First-principles data

Compound, Space group, System, Theory, Remark, Magnetic moment [μB per atom], measured
CoMn, No. 156, -, TPSS, -, 0.78, -
Cr₂Ir₃Pt₃, No. 69, -, r2SCAN, -, 0.56, -
Rh₂Ni, No. 12, -, r2SCAN, -, 0.63, -
CrSn₂, No. 180, under biaxial strain of +0.75% in the (0001) plane, r2SCAN+SOC, -, 1.05, -
BaSrCrNbO₆, No. 216, ferromagnetic order, WC, -, 0.30, -
FeMg6Ge2, P-62m, -, BEEF-vdW, -, 0.18, -
UFe2Si2, I4/mmm, +0.75% biaxial strain in the (001) plane, LDA, -, 0.00, -
MgFeO₂, No. 47, -, r2SCAN, -, 0.00, -
IrNiPd₄, No. 38, "(001)-plane biaxial strain: +1.5%, cell clamped out of plane", PBEsol, -, 0.34, -
MnAl₃, No. 136, under biaxial strain of +1.6% in the (001) plane, r2SCAN, -, 0.25, -
WRu, No. 221, -, mBEEF, -, 0.47, -
NbMn2Te6, C2/m, -, rVV10, -, 0.45, -
BaFeSeO₆, No. 149, same cell size and shape as BaFeTeO₆, LDA, -, 0.22, -
Heusler Co₂FeSi, -, -, PBEsol, -, 1.31, saturation moment per atom = 1.48 μB (full Heusler)
HfZr₂VN₄, No. 8, "+1.5% strain along the [100] axis, no transverse cell relaxation", HISS, -, 0.00, -
wolframite-type nickel(II) molybdate, -, "ε_[010] = -0.8%, uniaxial", PBEsol+U, -, 0.33, -
TiBrI₂, No. 40, -, vdW-DF-cx, "doubtful: the k-mesh, or the interpolation on it, may be too coarse", 0.12, -
LaMoO4, I41/amd, -, PBEsol, -, 0.16, -
Ti₂WFe₃, No. 123, -, vdW-DF-cx, -, 0.29, -
VFeIrNi, No. 47, under biaxial strain of -0.5% in the (001) plane, HLE17, doubtful, 0.31, -
NiCo₂Sn₂, No. 51, -, r2SCAN, -, 0.22, -
Co2BiSbO6, R-3, spins ferromagnetic, PBEsol, -, 0.60, -
IrNi5, Cmmm, -, PBEsol, -, 0.50, -
MnCoGe, No. 194, -, PBEsol+SOC, -, 0.95, net moment = 0.927 μB/atom